Relaxed structures from a DFT study of Cr on Dy's site in Dy2O3 (Ia-3)

They can include metastable forms and reference structures, such as a clean host or a free molecule. Learned potentials proposed many of the starting structures, and made any amorphous part.

A periodic cell (CrDy31O48, charge -1, net moment 4 μB), relaxed in HSE06 with forces of up to 0.11 eV/Å left:
80
Lattice="0 0 -10.5989 0 10.5989 0 10.5989 0 0" pbc="T T T"
Dy 7.948 2.284 -10.561
Dy 2.596 2.95 -10.576
Dy 5.28 5.296 -10.584
Dy 10.579 5.297 -10.585
Dy 7.959 7.644 -10.593
Dy 5.279 10.595 -10.585
Cr 10.575 10.597 -10.578
O 9.143 9.304 -9.617
O 3.788 1.371 -9.533
O 6.771 3.932 -9.535
O 1.478 6.678 -9.548
O 1.026 3.814 -9.203
O 6.335 6.812 -9.223
O 4.23 9.111 -9.209
O 1.318 9.635 -9.191
O 6.626 1.029 -9.078
O 9.429 1.623 -9.114
O 3.898 4.247 -9.089
O 9.214 6.376 -9.092
Dy 5.278 2.648 -8.271
Dy 10.598 8.022 -8.339
Dy 2.934 0.001 -7.965
Dy 8.309 0.023 -7.976
Dy 2.282 5.308 -7.937
Dy 7.595 5.305 -7.943
Dy 10.572 2.649 -7.587
Dy 5.281 7.963 -7.602
O 1.349 1.045 -6.769
O 9.204 4.264 -6.774
O 3.914 6.344 -6.79
O 6.657 9.562 -6.791
O 4.223 1.499 -6.654
O 6.327 3.804 -6.653
O 1.015 6.815 -6.674
O 9.542 9.107 -6.683
O 9.082 1.368 -6.295
O 1.496 3.941 -6.313
O 6.774 6.67 -6.336
O 3.774 9.228 -6.343
Dy 2.621 2.294 -5.266
Dy 7.934 2.984 -5.274
Dy 5.277 5.296 -5.284
Dy 10.577 5.296 -5.285
Dy 2.621 7.607 -5.295
Dy 7.934 8.297 -5.304
Dy 5.277 10.595 -5.285
Dy 10.578 10.595 -5.285
O 9.059 6.649 -4.255
O 1.474 9.226 -4.278
O 6.782 1.362 -4.226
O 3.781 3.922 -4.232
O 1.012 1.484 -3.886
O 9.54 3.776 -3.896
O 4.229 6.79 -3.915
O 6.331 9.093 -3.918
O 3.898 1.029 -3.778
O 6.641 4.247 -3.779
O 1.351 6.327 -3.797
O 9.205 9.547 -3.799
Dy 5.274 2.628 -2.967
Dy 10.586 7.944 -2.983
Dy 2.961 5.29 -2.626
Dy 8.274 5.28 -2.632
Dy 2.246 10.569 -2.592
Dy 7.62 10.591 -2.601
Dy 5.279 7.947 -2.297
Dy 10.559 2.57 -2.229
O 1.342 4.218 -1.478
O 6.66 6.346 -1.481
O 1.133 8.963 -1.459
O 3.931 9.565 -1.49
O 9.237 0.959 -1.379
O 6.325 1.483 -1.359
O 9.528 6.779 -1.367
O 4.22 3.78 -1.346
O 1.414 1.288 -0.952
O 9.08 3.914 -1.019
O 3.789 6.661 -1.033
O 6.769 9.219 -1.035
Dy 2.608 8.306 -0.009

A periodic cell (CrDy31O48, charge -2, net moment 5 μB), relaxed in HSE06 with forces of up to 0.11 eV/Å left:
80
Lattice="0 0 -10.5989 0 10.5989 0 10.5989 0 0" pbc="T T T"
Dy 2.627 2.969 -10.58
Dy 7.952 7.604 -10.591
Dy 2.603 8.305 -10.595
Cr 0.286 0.689 -10.356
O 3.83 1.371 -9.56
O 6.791 3.908 -9.565
O 1.487 6.65 -9.575
O 8.932 9.111 -9.407
O 9.452 1.54 -9.152
O 1.033 3.832 -9.21
O 6.328 6.768 -9.229
O 4.287 9.107 -9.225
O 6.655 1.03 -9.104
O 3.926 4.247 -9.092
O 9.218 6.281 -9.121
O 1.416 9.463 -9.031
Dy 5.303 2.63 -8.297
Dy 10.566 7.991 -8.333
Dy 2.288 5.306 -7.962
Dy 7.608 5.274 -7.965
Dy 2.958 10.596 -7.985
Dy 8.286 10.578 -7.97
Dy 0.013 2.618 -7.612
Dy 5.303 7.952 -7.617
O 1.381 1.036 -6.765
O 9.222 4.235 -6.798
O 3.93 6.333 -6.809
O 6.663 9.542 -6.783
O 4.26 1.5 -6.665
O 6.343 3.786 -6.666
O 1.024 6.781 -6.687
O 9.561 9.087 -6.641
O 6.795 6.652 -6.351
O 3.797 9.215 -6.352
O 9.112 1.365 -6.313
O 1.509 3.922 -6.339
Dy 2.647 2.287 -5.29
Dy 7.957 2.971 -5.295
Dy 5.294 5.287 -5.303
Dy 10.589 5.287 -5.313
Dy 2.63 7.592 -5.326
Dy 7.951 8.277 -5.3
Dy 5.29 10.583 -5.303
Dy 10.59 10.584 -5.297
O 6.792 1.354 -4.256
O 9.077 6.634 -4.274
O 1.479 9.2 -4.322
O 3.796 3.922 -4.249
O 1.041 1.475 -3.942
O 9.558 3.786 -3.929
O 4.245 6.79 -3.938
O 6.335 9.077 -3.938
O 3.926 1.021 -3.812
O 6.658 4.234 -3.802
O 1.367 6.313 -3.822
O 9.218 9.528 -3.802
Dy 5.283 2.621 -2.988
Dy 0.006 7.938 -2.987
Dy 2.983 5.298 -2.637
Dy 8.287 5.279 -2.649
Dy 2.297 10.528 -2.643
Dy 7.636 10.591 -2.631
Dy 0.009 2.602 -2.308
Dy 5.295 7.939 -2.306
O 9.192 1.111 -1.567
O 1.373 4.254 -1.49
O 6.649 6.31 -1.518
O 1.19 8.938 -1.494
O 3.965 9.555 -1.504
O 6.323 1.48 -1.377
O 4.248 3.787 -1.372
O 9.536 6.78 -1.387
O 1.631 1.379 -1.158
O 6.798 9.206 -1.062
O 9.094 3.932 -1.044
O 3.804 6.658 -1.038
Dy 7.974 2.273 -0.023
Dy 5.292 5.283 -0.006
Dy 10.592 5.294 -0.008
Dy 5.304 10.58 -0.002

A periodic cell (CrDy31O48, charge -3, net moment 4 μB), relaxed in HSE06:
80
Lattice="0 0 -10.5989 0 10.5989 0 10.5989 0 0" pbc="T T T"
Dy 7.938 7.599 -10.59
Dy 2.61 8.312 -10.592
Dy 2.551 2.934 -10.469
Cr 0.39 0.763 -10.258
O 3.949 1.395 -9.633
O 6.8 3.907 -9.572
O 1.49 6.682 -9.572
O 8.906 9.099 -9.393
O 9.454 1.509 -9.161
O 0.964 3.968 -9.181
O 6.309 6.769 -9.233
O 4.276 9.132 -9.229
O 6.686 1.028 -9.101
O 3.914 4.254 -9.076
O 9.209 6.298 -9.126
O 1.395 9.458 -9.053
Dy 5.317 2.632 -8.314
Dy 10.559 8 -8.333
Dy 2.886 0.118 -8.077
Dy 2.277 5.323 -7.955
Dy 7.615 5.274 -7.966
Dy 8.299 10.579 -7.961
Dy 0.122 2.551 -7.663
Dy 5.276 7.971 -7.622
O 9.229 4.234 -6.811
O 3.929 6.344 -6.801
O 6.658 9.542 -6.79
O 1.391 0.97 -6.651
O 4.259 1.512 -6.684
O 6.351 3.789 -6.669
O 1.017 6.786 -6.681
O 9.558 9.081 -6.625
O 6.786 6.652 -6.356
O 3.779 9.224 -6.355
O 9.129 1.364 -6.316
O 1.524 3.91 -6.331
Dy 2.648 2.272 -5.28
Dy 7.975 2.97 -5.312
Dy 5.29 5.281 -5.308
Dy 10.587 5.264 -5.328
Dy 2.63 7.603 -5.326
Dy 7.939 8.268 -5.305
Dy 5.267 10.579 -5.33
Dy 10.574 10.585 -5.259
O 6.786 1.352 -4.28
O 9.071 6.62 -4.288
O 1.469 9.191 -4.308
O 3.8 3.916 -4.244
O 6.315 9.068 -3.956
O 1.044 1.475 -3.909
O 9.566 3.779 -3.925
O 4.24 6.78 -3.937
O 3.93 1.013 -3.811
O 6.661 4.231 -3.808
O 1.364 6.294 -3.82
O 9.198 9.499 -3.788
Dy 5.283 2.62 -2.981
Dy 0.006 7.924 -2.993
Dy 8.284 5.272 -2.654
Dy 7.619 10.592 -2.654
Dy 2.983 5.277 -2.62
Dy 2.301 10.518 -2.635
Dy 0.02 2.6 -2.282
Dy 5.293 7.928 -2.314
O 9.157 1.14 -1.627
O 1.376 4.251 -1.463
O 6.64 6.297 -1.522
O 1.208 8.903 -1.508
O 3.982 9.548 -1.51
O 6.334 1.476 -1.384
O 4.253 3.78 -1.369
O 9.508 6.798 -1.402
O 1.638 1.349 -1.153
O 6.813 9.19 -1.088
O 9.09 3.949 -1.04
O 3.803 6.654 -1.035
Dy 7.996 2.263 -0.031
Dy 5.277 5.261 -0.009
Dy 10.592 5.33 -0.02
Dy 5.338 10.571 -0.003

A periodic cell (CrDy31O48, charge -3, net moment 2 μB), relaxed in HSE06 with forces of up to 0.18 eV/Å left:
80
Lattice="0 0 -10.5989 0 10.5989 0 10.5989 0 0" pbc="T T T"
Cr 0.087 0.081 -10.576
Dy 8.036 2.263 -10.594
Dy 7.925 7.599 -10.585
Dy 2.565 2.942 -10.491
O 3.948 1.385 -9.646
O 6.835 3.904 -9.55
O 1.512 6.738 -9.49
O 8.931 9.121 -9.425
O 9.618 1.386 -9.274
O 4.214 9.11 -9.255
O 0.959 3.963 -9.24
O 6.324 6.774 -9.216
O 1.275 9.607 -9.175
O 6.709 1.033 -9.102
O 3.936 4.268 -9.066
O 9.235 6.329 -9.129
Dy 5.317 2.643 -8.312
Dy 10.565 8.001 -8.323
Dy 2.9 0.102 -8.081
Dy 2.284 5.316 -7.953
Dy 7.636 5.288 -7.96
Dy 8.313 10.577 -7.961
Dy 0.132 2.535 -7.709
Dy 5.263 7.973 -7.631
O 9.238 4.207 -6.843
O 3.924 6.355 -6.789
O 6.662 9.546 -6.792
O 1.388 0.94 -6.668
O 4.266 1.501 -6.694
O 6.345 3.8 -6.668
O 1.016 6.805 -6.683
O 9.562 9.085 -6.623
O 1.506 3.904 -6.359
O 3.77 9.247 -6.371
O 9.141 1.361 -6.349
O 6.793 6.663 -6.342
Dy 2.655 2.302 -5.303
Dy 7.974 2.967 -5.33
Dy 5.277 5.292 -5.292
Dy 10.583 5.273 -5.342
Dy 2.628 7.615 -5.313
Dy 7.958 8.272 -5.277
Dy 5.278 10.587 -5.317
Dy 10.584 10.578 -5.247
O 6.811 1.357 -4.258
O 9.111 6.647 -4.257
O 3.787 3.942 -4.235
O 1.503 9.205 -4.214
O 1.035 1.51 -3.935
O 9.547 3.779 -3.942
O 1.372 6.281 -3.904
O 4.245 6.812 -3.926
O 6.34 9.098 -3.934
O 3.938 1.054 -3.811
O 6.663 4.237 -3.814
O 9.226 9.508 -3.767
Dy 5.28 2.658 -2.965
Dy 0.083 7.908 -2.9
Dy 8.284 5.282 -2.657
Dy 2.284 0.04 -2.621
Dy 2.934 5.374 -2.559
Dy 7.655 10.591 -2.631
Dy 0.019 2.626 -2.279
Dy 5.291 7.942 -2.302
O 9.273 1.031 -1.477
O 1.373 4.225 -1.489
O 6.643 6.303 -1.526
O 3.918 9.56 -1.522
O 6.384 1.495 -1.372
O 4.245 3.801 -1.351
O 9.447 6.822 -1.403
O 0.9 9.334 -1.323
O 1.587 1.459 -1.138
O 9.115 3.942 -1.051
O 6.8 9.206 -1.079
O 3.884 6.695 -0.972
Dy 0.073 5.421 -0.092
Dy 2.513 8.313 -0.099
Dy 5.298 5.265 -0.001
Dy 5.325 10.565 -0.003

A periodic cell (CrDy31O48, charge +2, net moment 1 μB), relaxed in DD-RSH-CAM:
80
Lattice="0 0 -10.5989 0 10.5989 0 10.5989 0 0" pbc="T T T"
Dy 8.025 2.239 -10.574
Dy 2.705 3.072 -10.522
Cr 10.541 10.495 -10.492
O 9.289 9.339 -9.786
O 3.804 1.385 -9.6
O 6.848 3.911 -9.567
O 1.496 6.714 -9.567
O 9.816 1.239 -9.358
O 1.214 9.755 -9.27
O 1.05 3.849 -9.215
O 6.371 6.829 -9.246
O 4.169 9.118 -9.242
O 6.729 1.033 -9.11
O 3.946 4.27 -9.091
O 9.241 6.414 -9.116
Dy 5.347 2.657 -8.295
Dy 0.033 7.961 -8.33
Dy 2.969 0.044 -7.962
Dy 7.628 5.315 -7.959
Dy 8.339 10.564 -7.977
Dy 2.316 5.334 -7.928
Dy 0.056 2.633 -7.629
Dy 5.281 7.957 -7.626
O 1.384 1.044 -6.752
O 9.252 4.237 -6.824
O 3.925 6.362 -6.783
O 6.687 9.555 -6.828
O 4.251 1.498 -6.697
O 6.358 3.81 -6.689
O 1.047 6.823 -6.68
O 9.564 9.099 -6.724
O 9.112 1.36 -6.43
O 1.499 3.918 -6.351
O 6.79 6.677 -6.363
O 3.78 9.249 -6.358
Dy 5.313 0.001 -5.305
Dy 2.673 2.312 -5.278
Dy 7.945 2.976 -5.338
Dy 0.003 5.312 -5.31
Dy 5.305 5.3 -5.303
Dy 2.659 7.615 -5.284
Dy 7.939 8.284 -5.319
Dy 10.596 10.593 -5.312
O 6.838 1.353 -4.238
O 3.826 3.915 -4.239
O 9.107 6.681 -4.244
O 1.504 9.228 -4.179
O 9.55 3.778 -3.927
O 4.247 6.784 -3.919
O 6.364 9.112 -3.916
O 3.921 1.03 -3.775
O 1.052 1.487 -3.849
O 6.686 4.238 -3.824
O 1.356 6.356 -3.771
O 9.234 9.554 -3.844
Dy 5.336 2.643 -2.977
Dy 10.554 7.965 -2.963
Dy 2.989 5.282 -2.653
Dy 8.271 5.298 -2.666
Dy 2.268 10.587 -2.67
Dy 7.659 10.557 -2.631
Dy 10.523 2.672 -2.34
Dy 5.276 7.954 -2.316
O 1.373 4.112 -1.498
O 6.682 6.372 -1.504
O 3.865 9.572 -1.498
O 6.46 1.494 -1.363
O 4.274 3.804 -1.356
O 9.563 6.762 -1.379
O 9.458 0.849 -1.316
O 0.79 9.34 -1.223
O 9.097 3.887 -1.057
O 3.769 6.691 -1.04
O 6.771 9.227 -1.041
O 1.357 1.188 -0.597
Dy 5.307 0.005 -0.009
Dy 5.328 5.319 -0.005
Dy 10.593 5.295 -0.001
Dy 7.962 7.622 -0.05
Dy 2.599 8.348 -0.028

A periodic cell (CrDy31O48, charge +1, net moment 2 μB), relaxed in DD-RSH-CAM with forces of up to 0.11 eV/Å left:
80
Lattice="0 0 -10.5989 0 10.5989 0 10.5989 0 0" pbc="T T T"
Dy 8.021 2.226 -10.561
Dy 2.639 2.962 -10.56
O 9.284 9.33 -9.77
O 3.855 1.378 -9.556
O 6.847 3.903 -9.562
O 1.501 6.734 -9.569
O 9.82 1.28 -9.36
O 1.228 9.827 -9.321
O 1.052 3.839 -9.221
O 6.367 6.818 -9.245
O 4.169 9.105 -9.239
O 6.737 1.026 -9.102
O 3.935 4.246 -9.097
O 9.246 6.412 -9.107
Dy 0.028 8 -8.364
Dy 5.337 2.655 -8.291
Dy 2.979 0.047 -7.968
Dy 7.63 5.313 -7.956
Dy 8.369 10.551 -8.004
Dy 2.318 5.327 -7.944
Dy 0.055 2.626 -7.633
Dy 5.286 7.951 -7.623
O 1.39 1.036 -6.762
O 9.255 4.233 -6.824
O 3.928 6.357 -6.783
O 6.693 9.552 -6.83
O 4.255 1.494 -6.681
O 6.369 3.809 -6.678
O 1.048 6.828 -6.687
O 9.578 9.095 -6.717
O 9.121 1.358 -6.43
O 1.509 3.918 -6.357
O 6.793 6.674 -6.359
O 3.783 9.244 -6.362
Dy 2.667 2.308 -5.276
Dy 7.97 2.971 -5.318
Dy 0.009 5.296 -5.3
Dy 5.308 5.295 -5.3
Dy 2.648 7.621 -5.28
Dy 7.95 8.284 -5.326
Dy 0.009 10.596 -5.299
Dy 5.308 10.595 -5.299
O 6.834 1.347 -4.238
O 3.824 3.917 -4.24
O 9.108 6.674 -4.242
O 1.496 9.234 -4.169
O 1.04 1.497 -3.883
O 9.57 3.764 -3.912
O 4.249 6.782 -3.922
O 6.363 9.098 -3.918
O 3.924 1.041 -3.769
O 6.689 4.236 -3.816
O 1.362 6.357 -3.777
O 9.227 9.554 -3.838
Dy 5.333 2.641 -2.976
Dy 10.562 7.965 -2.968
Dy 8.3 5.263 -2.655
Dy 2.25 0.041 -2.597
Dy 2.987 5.28 -2.643
Dy 7.64 10.547 -2.63
Dy 5.279 7.937 -2.308
Dy 10.588 2.591 -2.235
O 1.372 4.179 -1.492
O 6.683 6.347 -1.503
O 3.881 9.566 -1.496
O 6.445 1.485 -1.36
O 4.25 3.774 -1.355
O 9.565 6.753 -1.379
O 9.389 0.769 -1.281
O 0.791 9.315 -1.236
O 9.117 3.86 -1.03
O 3.772 6.689 -1.036
O 6.764 9.214 -1.044
O 1.337 1.261 -0.833
Dy 0.01 5.296 -0.001
Dy 5.31 5.295 -0.001
Dy 7.978 7.629 -0.038
Dy 2.598 8.364 -0.04
Cr 0.012 10.592 -0.001
Dy 5.31 10.595 0

A periodic cell (CrDy31O48, net moment 3 μB), relaxed in DD-RSH-CAM:
80
Lattice="0 0 -10.5989 0 10.5989 0 10.5989 0 0" pbc="T T T"
Dy 8.022 2.238 -10.571
Dy 2.634 2.96 -10.577
O 9.242 9.301 -9.714
O 3.841 1.377 -9.551
O 6.83 3.912 -9.557
O 1.504 6.705 -9.567
O 9.725 1.361 -9.307
O 1.058 3.828 -9.219
O 6.368 6.812 -9.241
O 4.213 9.105 -9.237
O 1.299 9.714 -9.237
O 6.716 1.028 -9.104
O 3.935 4.244 -9.098
O 9.245 6.391 -9.109
Dy 0.036 8.009 -8.357
Dy 5.332 2.649 -8.291
Dy 2.972 0.019 -7.975
Dy 7.631 5.306 -7.96
Dy 8.366 10.569 -8.013
Dy 2.318 5.319 -7.946
Dy 0.031 2.621 -7.637
Dy 5.298 7.956 -7.622
O 1.39 1.044 -6.768
O 9.25 4.237 -6.815
O 3.934 6.355 -6.789
O 6.693 9.553 -6.821
O 4.256 1.497 -6.675
O 6.367 3.806 -6.674
O 1.051 6.817 -6.683
O 9.575 9.1 -6.708
O 9.119 1.359 -6.394
O 1.51 3.922 -6.352
O 6.798 6.67 -6.359
O 3.793 9.237 -6.359
Dy 2.662 2.305 -5.277
Dy 7.97 2.974 -5.311
Dy 0.01 5.296 -5.299
Dy 5.309 5.296 -5.299
Dy 2.647 7.619 -5.289
Dy 7.955 8.287 -5.322
Dy 0.01 10.595 -5.3
Dy 5.31 10.595 -5.3
O 6.825 1.356 -4.24
O 3.82 3.922 -4.241
O 9.108 6.67 -4.247
O 1.499 9.232 -4.204
O 1.042 1.492 -3.893
O 9.566 3.774 -3.916
O 4.25 6.786 -3.925
O 6.361 9.095 -3.925
O 3.925 1.038 -3.779
O 6.683 4.236 -3.81
O 1.368 6.356 -3.784
O 9.228 9.548 -3.832
Dy 5.319 2.635 -2.977
Dy 10.584 7.971 -2.963
Dy 8.3 5.274 -2.654
Dy 2.252 0.025 -2.587
Dy 2.986 5.285 -2.639
Dy 7.645 10.572 -2.624
Dy 5.287 7.942 -2.309
Dy 10.583 2.583 -2.243
O 1.372 4.202 -1.49
O 6.683 6.347 -1.501
O 3.901 9.562 -1.496
O 9.317 0.879 -1.365
O 6.405 1.487 -1.363
O 4.25 3.781 -1.359
O 9.561 6.763 -1.38
O 0.891 9.232 -1.291
O 9.113 3.887 -1.033
O 3.787 6.68 -1.043
O 6.776 9.215 -1.047
O 1.377 1.291 -0.887
Dy 0.009 5.295 0
Dy 5.309 5.296 0
Dy 7.984 7.632 -0.024
Dy 2.596 8.354 -0.027
Cr 0.011 10.593 -0.001
Dy 5.308 10.596 -0.001

A periodic cell (CrDy31O48, charge -1, net moment 4 μB), relaxed in DD-RSH-CAM with forces of up to 0.12 eV/Å left:
80
Lattice="0 0 -10.5989 0 10.5989 0 10.5989 0 0" pbc="T T T"
Dy 7.95 2.282 -10.563
Dy 2.597 2.949 -10.577
Dy 5.28 5.296 -10.584
Dy 10.579 5.297 -10.585
Dy 7.958 7.644 -10.591
Dy 5.279 10.595 -10.585
Cr 10.575 10.597 -10.578
O 9.142 9.3 -9.613
O 3.79 1.372 -9.531
O 6.771 3.929 -9.533
O 1.476 6.679 -9.546
O 1.028 3.815 -9.203
O 6.337 6.809 -9.221
O 4.229 9.112 -9.208
O 1.319 9.631 -9.189
O 6.628 1.032 -9.081
O 9.433 1.615 -9.117
O 3.898 4.245 -9.091
O 9.213 6.376 -9.094
Dy 5.279 2.647 -8.272
Dy 10.597 8.021 -8.338
Dy 2.934 0 -7.965
Dy 8.307 0.019 -7.977
Dy 2.282 5.308 -7.937
Dy 7.595 5.305 -7.942
Dy 10.571 2.648 -7.589
Dy 5.281 7.963 -7.602
O 1.351 1.047 -6.768
O 9.203 4.261 -6.774
O 3.912 6.346 -6.788
O 6.657 9.558 -6.789
O 4.222 1.497 -6.656
O 6.329 3.806 -6.655
O 1.018 6.813 -6.675
O 9.54 9.109 -6.683
O 9.084 1.368 -6.299
O 1.493 3.939 -6.316
O 6.772 6.671 -6.338
O 3.776 9.227 -6.344
Dy 2.621 2.294 -5.266
Dy 7.934 2.983 -5.275
Dy 5.277 5.296 -5.285
Dy 10.577 5.296 -5.285
Dy 2.621 7.608 -5.294
Dy 7.934 8.297 -5.303
Dy 5.277 10.595 -5.285
Dy 10.578 10.595 -5.285
O 9.061 6.651 -4.252
O 1.472 9.225 -4.274
O 6.78 1.364 -4.224
O 3.783 3.921 -4.23
O 1.014 1.482 -3.887
O 9.538 3.778 -3.896
O 4.227 6.788 -3.913
O 6.333 9.095 -3.916
O 3.898 1.033 -3.781
O 6.643 4.246 -3.782
O 1.351 6.33 -3.798
O 9.204 9.545 -3.8
Dy 5.275 2.629 -2.966
Dy 10.586 7.945 -2.982
Dy 2.961 5.29 -2.627
Dy 8.274 5.28 -2.631
Dy 2.248 10.572 -2.591
Dy 7.619 10.592 -2.6
Dy 5.279 7.947 -2.297
Dy 10.559 2.571 -2.23
O 1.344 4.218 -1.476
O 6.66 6.348 -1.479
O 1.129 8.972 -1.457
O 3.928 9.563 -1.487
O 9.235 0.962 -1.381
O 6.326 1.482 -1.36
O 9.526 6.778 -1.368
O 4.219 3.783 -1.348
O 1.414 1.292 -0.956
O 9.082 3.913 -1.02
O 3.79 6.664 -1.034
O 6.766 9.218 -1.037
Dy 2.606 8.308 -0.008

A periodic cell (CrDy31O48, charge -2, net moment 5 μB), relaxed in DD-RSH-CAM with forces of up to 0.15 eV/Å left:
80
Lattice="0 0 -10.5989 0 10.5989 0 10.5989 0 0" pbc="T T T"
Dy 2.618 2.959 -10.569
Dy 7.95 7.604 -10.591
Dy 2.606 8.303 -10.595
Cr 0.285 0.682 -10.353
O 3.843 1.372 -9.563
O 6.788 3.91 -9.561
O 1.486 6.653 -9.574
O 8.932 9.107 -9.4
O 9.448 1.527 -9.159
O 1.029 3.849 -9.211
O 6.329 6.766 -9.228
O 4.285 9.11 -9.224
O 6.656 1.031 -9.104
O 3.923 4.245 -9.093
O 9.216 6.285 -9.123
O 1.423 9.45 -9.027
Dy 5.302 2.63 -8.297
Dy 10.568 7.988 -8.33
Dy 2.954 0.006 -7.991
Dy 2.288 5.308 -7.963
Dy 7.61 5.275 -7.963
Dy 8.281 10.575 -7.967
Dy 0.023 2.61 -7.625
Dy 5.301 7.952 -7.617
O 1.382 1.034 -6.754
O 9.224 4.229 -6.801
O 3.929 6.336 -6.806
O 6.662 9.539 -6.778
O 4.259 1.499 -6.666
O 6.345 3.789 -6.668
O 1.028 6.779 -6.686
O 9.558 9.088 -6.641
O 6.793 6.654 -6.352
O 3.797 9.217 -6.355
O 9.116 1.366 -6.319
O 1.506 3.92 -6.343
Dy 2.647 2.288 -5.292
Dy 7.957 2.969 -5.3
Dy 5.294 5.287 -5.303
Dy 10.589 5.287 -5.317
Dy 2.631 7.595 -5.325
Dy 7.951 8.276 -5.299
Dy 5.29 10.584 -5.303
Dy 10.59 10.583 -5.296
O 6.791 1.356 -4.253
O 9.08 6.635 -4.271
O 1.478 9.2 -4.318
O 3.799 3.921 -4.247
O 1.042 1.474 -3.942
O 9.554 3.79 -3.933
O 4.243 6.787 -3.936
O 6.338 9.082 -3.934
O 3.926 1.025 -3.814
O 6.661 4.231 -3.805
O 1.368 6.314 -3.823
O 9.218 9.527 -3.802
Dy 5.284 2.623 -2.986
Dy 0.007 7.939 -2.987
Dy 2.982 5.296 -2.637
Dy 8.286 5.279 -2.649
Dy 2.3 10.531 -2.645
Dy 7.64 10.594 -2.629
Dy 0.01 2.609 -2.321
Dy 5.296 7.939 -2.306
O 9.195 1.125 -1.56
O 1.373 4.249 -1.486
O 6.651 6.311 -1.515
O 1.197 8.94 -1.497
O 3.965 9.553 -1.503
O 6.327 1.479 -1.379
O 4.241 3.785 -1.37
O 9.532 6.78 -1.39
O 1.614 1.375 -1.162
O 6.799 9.205 -1.066
O 9.099 3.929 -1.046
O 3.806 6.657 -1.042
Dy 7.966 2.278 -0.019
Dy 5.289 5.281 -0.005
Dy 10.592 5.3 -0.009
Dy 5.307 10.579 -0.003

A periodic cell (CrDy31O48, charge -3, net moment 4 μB), relaxed in DD-RSH-CAM:
80
Lattice="0 0 -10.5989 0 10.5989 0 10.5989 0 0" pbc="T T T"
Dy 7.939 7.601 -10.589
Dy 2.614 8.308 -10.589
Dy 2.551 2.93 -10.465
Cr 0.355 0.743 -10.288
O 3.957 1.394 -9.639
O 6.796 3.909 -9.568
O 1.49 6.681 -9.569
O 8.906 9.096 -9.385
O 9.452 1.493 -9.166
O 0.96 3.978 -9.184
O 6.312 6.768 -9.232
O 4.278 9.133 -9.228
O 6.686 1.032 -9.101
O 3.914 4.256 -9.083
O 9.209 6.302 -9.129
O 1.406 9.447 -9.048
Dy 5.311 2.633 -8.312
Dy 10.563 7.999 -8.329
Dy 2.885 0.122 -8.076
Dy 2.277 5.319 -7.954
Dy 7.617 5.277 -7.965
Dy 8.293 10.578 -7.957
Dy 0.127 2.549 -7.67
Dy 5.276 7.971 -7.621
O 9.227 4.233 -6.809
O 3.927 6.346 -6.798
O 6.658 9.538 -6.784
O 4.262 1.506 -6.683
O 6.353 3.792 -6.672
O 1.021 6.783 -6.68
O 1.389 0.966 -6.643
O 9.555 9.083 -6.624
O 6.784 6.653 -6.357
O 3.784 9.222 -6.352
O 9.13 1.365 -6.319
O 1.517 3.909 -6.331
Dy 2.649 2.273 -5.285
Dy 7.974 2.969 -5.315
Dy 5.289 5.281 -5.309
Dy 10.586 5.267 -5.33
Dy 2.63 7.605 -5.324
Dy 7.939 8.267 -5.303
Dy 5.269 10.578 -5.326
Dy 10.574 10.585 -5.26
O 6.786 1.353 -4.276
O 9.074 6.623 -4.282
O 1.467 9.191 -4.302
O 3.802 3.915 -4.242
O 6.322 9.073 -3.95
O 1.047 1.475 -3.909
O 9.561 3.784 -3.928
O 4.239 6.778 -3.935
O 3.929 1.018 -3.812
O 6.663 4.229 -3.811
O 1.364 6.297 -3.822
O 9.199 9.498 -3.788
Dy 5.284 2.621 -2.979
Dy 0.007 7.925 -2.99
Dy 8.282 5.273 -2.654
Dy 7.624 10.594 -2.651
Dy 2.982 5.277 -2.621
Dy 2.304 10.52 -2.635
Dy 0.02 2.609 -2.296
Dy 5.294 7.929 -2.315
O 9.158 1.156 -1.623
O 1.377 4.246 -1.463
O 6.643 6.301 -1.519
O 1.215 8.904 -1.508
O 3.982 9.545 -1.507
O 6.338 1.474 -1.385
O 4.253 3.784 -1.372
O 9.506 6.797 -1.404
O 1.621 1.345 -1.154
O 6.813 9.19 -1.091
O 9.095 3.946 -1.041
O 3.807 6.654 -1.039
Dy 7.988 2.269 -0.027
Dy 5.278 5.263 -0.009
Dy 10.593 5.333 -0.022
Dy 5.339 10.57 -0.003
